* Li2InI3 in P-4m2, at 4 GPa: hybrid DFT (HSE06) calculated min. direct gap 3.558 eV
* tetragonal CaLi2SiS4 in I-42m, No. 121: HISS calculated min. direct gap 4.211 eV
* tetragonal ordered Ga0.5Al0.5N in P4/mmm, No. 123: hybrid DFT (HSE06) calculated min. direct gap 3.728 eV
* Ag2SiTeO6 in R3: r2SCAN+rVV10 calculated min. direct gap 1.218 eV
* rhombohedral Al4C3 in R-3m, +1% biaxial strain in the (10-10) plane: LAK calculated min. direct gap 2.629 eV
* monoclinic ordered Zr0.5Ti0.5S2 in P2/m, No. 10: rVV10 calculated min. direct gap 0.422 eV
* rhombohedral ordered PbSe0.5Te0.5 in R-3m, No. 166, biaxial ε∥ = -1.5%, (0001) plane: TPSS calculated min. direct gap 0.592 eV; vs experimental value: unstrained PbSe0.5Te0.5 (alloy, Fm-3m): band gap = 0.3 eV (300 K, optical gap)
* CF5NS2 in P-1: HSE06+D3(BJ) calculated min. direct gap 4.754 eV
* sulvanite-type VCu3Te4: hybrid DFT (HSE06) calculated min. direct gap 1.367 eV
* Pb2AlNbO6 in Fm-3m, on the lattice of Ba2AlNbO6: r2SCAN+rVV10 calculated min. direct gap 3.162 eV
* triclinic InNa2AsIBr5 in P1, No. 1: r2SCANh calculated min. direct gap 1.900 eV
* tetragonal BiAgF4 in I4_1/amd, No. 141: DFT (LDA) calculated min. direct gap 2.845 eV
* trigonal Ge3Ga3Sb3SeS2 in P31m, No. 157: r2SCAN+D3(BJ) calculated min. direct gap 0.671 eV
* tetragonal ZnMg2O3 in I4/mmm, No. 139, under an applied pressure of 8 GPa: hybrid DFT (HSE06) calculated min. direct gap 5.587 eV
* monoclinic ordered Sc0.25Ga0.25Al0.5N in P2/m, No. 10, at the lattice parameters of ScInAl2N4: hybrid DFT (HSE06) calculated min. direct gap 2.944 eV
* cubic AlCuIrTa in F-43m, No. 216: hybrid DFT (HSE06) calculated min. direct gap 1.707 eV